DFT results

Within vdW-DF2, a (001) film of MoCo2 (about 8 Å thick ({0001} on the underlying hexagonal axes), with Al for the outermost Co) is found to have a theoretical VBM–CBM gap of 0.0 eV.

Within DFT-r2SCAN, RbSnInCl$_{6}$(11$\bar{2}$0) surface (P312) (14.1-Å-thick slab) is found to have a theoretical VBM–CBM gap of 3.5 eV.

Within DFT-r2SCAN, Hf$_{2}$Sn(001) surface (I4/mmm) (9.6-Å-thick slab) is found to have a theoretical VBM–CBM gap of 0.0 eV.

Within DFT-PBEsol, a film, in (100) orientation, of Y$_{2}$Au$_{2}$Pb (thickness ≈ 8 Å, Ag substituted for the outermost Au) is found to have a theoretical VBM–CBM gap of 0.0 eV.

Within r2SCAN+rVV10, ordered MgSn$_{0.5}$Si$_{0.5}$P$_{2}$(100) surface (I$\bar{4}$) (11.6-Å-thick slab) is found to have a theoretical VBM–CBM gap of 1.4 eV.

Within GW (G0W0 from r2SCAN), Rb$_{2}$Te$_{5}$(001) surface (C2/m) (15.3-Å-thick slab) is found to have a theoretical VBM–CBM gap of 1.3 eV.

Within DFT-PBEsol, Ru$_{2}$Rh$_{2}$Co$_{3}$ (R3m) is found to have a theoretical VBM–CBM gap of 0.0 eV.

Sr$_{6}$GeN$_{2}$(010) surface (C2/m) (10.5-Å-thick slab) was studied in DFT-HSE06, where its theoretical VBM–CBM gap equals 0.0 eV.

Within GW (G0W0 from r2SCAN), ordered In$_{0.25}$Al$_{0.375}$Ga$_{0.375}$Te$_{0.5}$S$_{0.5}$ (Cm) is found to have a theoretical VBM–CBM gap of 0.8 eV.

The (11-20) surface of MgYNi2Si2 (P-3m1) (6.0 Å film) was studied in DFT-PBEsol, where its theoretical VBM–CBM gap equals 0.0 eV.

Within HISS, the (100) surface of HgGeSe (Pmn21) (11.6 Å film) is found to have a theoretical VBM–CBM gap of 0.5 eV.

Sn$_{2}$OFBr(110) surface (Cmme) (10.3-Å-thick slab) was studied in DFT-HSE06, where its theoretical VBM–CBM gap equals 2.9 eV.

Within DFT-HSE06, CoNi$_{2}$Cu(11$\bar{2}$0) surface (R$\bar{3}$m) (3.7-Å-thick slab) is found to have a theoretical VBM–CBM gap of 0.0 eV.

Within DFT-HSE06, GaBiO$_{4}$ (Cmmm) is found to have a theoretical VBM–CBM gap of 0.8 eV.

Within TM, In$_{3}$Te(11$\bar{2}$0) surface (R$\bar{3}$m) (4.1-Å-thick slab) is found to have a theoretical VBM–CBM gap of 0.0 eV.

LaYO$_{3}$ (lanthanum yttrium oxide) (Pmn2$_{1}$) was studied in DFT-r2SCAN, where its theoretical VBM–CBM gap equals 2.9 eV.

Within DD-RSH-CAM, Y$_{2}$C$_{3}$N$_{6}$ (C2/m) is found to have a theoretical VBM–CBM gap of 4.5 eV.

TiRu$_{3}$RhAl$_{3}$ (P4mm) was studied in DFT-HSE06, where its theoretical VBM–CBM gap equals 0.0 eV.

Within HSE06+D3, a freestanding sheet of ReSTe (P$\bar{1}$) (number of layers: 3) is found to have a theoretical VBM–CBM gap of 1.5 eV.

Within HISS, LaSeO$_{3}$F(001) surface (P2$_{1}$/m) (13.4-Å-thick slab) is found to have a theoretical VBM–CBM gap of 5.8 eV.

Within DFT-HSE06, Y$_{5}$Sc$_{3}$As$_{4}$P$_{4}$ (C2/m) is found to have a theoretical VBM–CBM gap of 0.0 eV.

Y$_{4}$ScAu$_{5}$(110) surface (P4/mmm) (9.9-Å-thick slab) was studied in DFT-HSE06, where its theoretical VBM–CBM gap equals 0.0 eV.

Within DFT-HSE06, SrRuIrGa$_{2}$ (I$\bar{4}$m2) is found to have a theoretical VBM–CBM gap of 0.0 eV.

Within HISS, the (110) face of GeO$_{2}$ (germanium dioxide) (C2/m) (11.3-Å-thick slab) is found to have a theoretical VBM–CBM gap of 4.5 eV. In experiments on bulk GeO2 (rutile, P42/mnm), the band gap is 4.68 eV (10 K, optical absorption).

The (11-20) surface of RbScTe2 (P63/mmc) (10.6 Å film) was studied in HISS+SOC, where its theoretical VBM–CBM gap equals 2.0 eV.

LaY$_{2}$Ga$_{6}$ (R$\bar{3}$m) was studied in AM05, where its theoretical VBM–CBM gap equals 0.0 eV.

Within DFT-PBEsol, the (001) surface of FePdNi3 (P-1) (10.7 Å film) is found to have a theoretical VBM–CBM gap of 0.0 eV.

The (110) surface of Cs2Hg3Ge2S8 (P-1) (8.0 Å film) was studied in DFT-HSE06, where its theoretical VBM–CBM gap equals 2.9 eV.

Within DFT-HSE06, a film, in (101) orientation, of Ca$_{2}$LaAu$_{2}$ (approximately 8 Å thick, indexed in the ordered unit cell, with Sr on the outermost Ca sites) is found to have a theoretical VBM–CBM gap of 0.0 eV.

Within HISS, a (110) film of Fe3PtNi2 (about 7 Å thick (on the ordered crystal's own axes), with Ru for the outermost Fe) is found to have a theoretical VBM–CBM gap of 0.0 eV.

Within HISS+SOC, TlCu$_{3}$Se$_{2}$(110) surface (C2/m) (11.1-Å-thick slab) is found to have a theoretical VBM–CBM gap of 1.8 eV.

CsTlTcFCl5 (Imm2) was studied in DFT-PBEsol, where its theoretical VBM–CBM gap equals 0.0 eV.